Calculated properties

- Y<sub>4</sub>Rh<sub>2</sub>Co<sub>2</sub>BC (I4/mmm), -0.5% strain applied along the [001] axis: DFT-PBEsol net moment 0.07 μB per atom
- PuGe3 (Pm-3m): LDA (VWN) (remark: not the ground state) net moment 0.00 μB per atom
- Ti2Au3 (Cmcm): BEEF-vdW net moment 0.34 μB per atom
- HfZrTiVS<sub>8</sub> (P2/m): DFT-HSE06 net moment 0.08 μB per atom
- Co<sub>2</sub>CrGaO<sub>6</sub> (R3): DFT-PBEsol (remark: doubtful: a reported test of magnetic order or of stability may not show what is said of it) net moment 0.30 μB per atom
- TaCrNb<sub>2</sub>C<sub>4</sub> (C2/m): DFT-PBEsol net moment 0.18 μB per atom
- Fe<sub>5</sub>B<sub>2</sub>Si (I4/mcm): DFT-PBEsol net moment 0.97 μB per atom [observed: net moment 1.13 μB/atom (at 5 K, from the magnetisation in 5 T, on a polycrystal)]
- Fe<sub>3</sub>Ni<sub>7</sub> (C2/m): DFT-r2SCAN net moment 1.41 μB per atom [observed: Fe0.3Ni0.7 (alloy, Fm-3m): saturation moment per atom 1.26 μB (magnetisation)]
- Ba2MnO3 (P-3m1), at 16 GPa: HLE17 net moment 0.83 μB per atom
- VSn<sub>2</sub>S<sub>2</sub>Se<sub>4</sub> (C2/m): rev-vdW-DF2 net moment 0.08 μB per atom
- FeNi (Pm-3m): DFT-r2SCAN net moment 1.87 μB per atom [observed: Fe0.5Ni0.5 (alloy, Fm-3m): saturation moment per atom 1.65 μB (magnetisation)]
- Cr<sub>2</sub>PdTe<sub>6</sub> (P-31m), P = 8 GPa: WC net moment 0.54 μB per atom
- CrCo (Pm-3m): DFT (LDA) (remark: doubtful) net moment 1.42 μB per atom
- NbVGe2 (P-6m2), 5 GPa: DFT-r2SCAN net moment 0.50 μB per atom
- MnGeTe<sub>3</sub> (R-3), opposite spins on successive (10-10) layers: r2SCAN+rVV10 net moment 0.00 μB per atom
- MnCr<sub>2</sub>GeS<sub>6</sub> (R3), ordered R3 structure with 38% unlike-atom pairs: DFT-HSE06 net moment 1.10 μB per atom
- FeCo<sub>3</sub>Pt (P2<sub>1</sub>/m): HISS (remark: doubtful: the cells may be in different spin or electronic states, so their differences needn't come from the stated change) net moment 1.84 μB per atom
- SrCu<sub>3</sub>Sn<sub>4</sub>O<sub>12</sub> (Im-3): revTPSS net moment 0.15 μB per atom
- FeMnPt<sub>4</sub>Ni<sub>4</sub> (P4mm): DFT-PBEsol (remark: not the ground state) net moment 0.88 μB per atom
- Ta<sub>3</sub>Co<sub>7</sub>FeAl (P3m1): DFT-PBEsol net moment 0.22 μB per atom
- V<sub>2</sub>MoS<sub>4</sub>Se<sub>2</sub> (P3m1): WC net moment 0.15 μB per atom
- CoCu<sub>2</sub> (P-3m1): mBEEF net moment 0.59 μB per atom
- SrMnSn (P4/nmm), P = 2 GPa: DFT-PBEsol net moment 0.00 μB per atom
- RuCo<sub>3</sub> (P-6m2): HSE12s net moment 1.89 μB per atom
- Mn<sub>2</sub>Ga<sub>3</sub> (P-3m1), ferromagnetic order: DFT-r2SCAN net moment 1.11 μB per atom
- CsRb<sub>3</sub>Gd<sub>4</sub>S<sub>8</sub> (R-3m), cell parameters taken from CsRb<sub>3</sub>Gd<sub>4</sub>Se<sub>8</sub>: DFT-HSE06 net moment 1.75 μB per atom
- Fe<sub>2</sub>CoPd (Cmmm), (001) in-plane biaxial strain of +0.5%: DFT-PBEsol net moment 1.87 μB per atom
- Ag<sub>2</sub>MnSiSSe<sub>3</sub> (Cm): DFT (LDA) net moment 0.62 μB per atom
- Ba<sub>2</sub>SrFe<sub>3</sub>O<sub>9</sub> (P-3m1), [11-20], [1-100] shear strain component = +2.25%: DFT-PBEsol net moment 0.70 μB per atom
- PbCuPt<sub>2</sub>O<sub>6</sub> (Cmmm): DFT-r2SCAN net moment 0.07 μB per atom
- Fe<sub>4</sub>Pt<sub>3</sub>Ni (I4/mmm): LDA (VWN) net moment 1.59 μB per atom
- TiFe<sub>2</sub>In (P4/mmm): MS0 (remark: doubtful) net moment 0.81 μB per atom